{"formula": "AlMo₂Ru", "sg": "Fm3̄m", "xc": "GGA-PBE", "volume [A^3/atom]": 15.2}
{"formula": "FeSi-type ruthenium monosilicide", "sg": "P2₁3", "xc": "GGA-PBE", "volume [A^3/atom]": 13.3}
{"formula": "4H-germanium", "case": "-2.4% biaxial strain in the (0001) plane", "xc": "RPBE", "volume [A^3/atom]": 23.5, "experiment": "unstrained Ge (Fd-3m): volume = 22.63 Å³/atom (diffraction)"}
{"formula": "zirconium titanate", "sg": "Pc", "xc": "GGA-PBE", "volume [A^3/atom]": 11.2}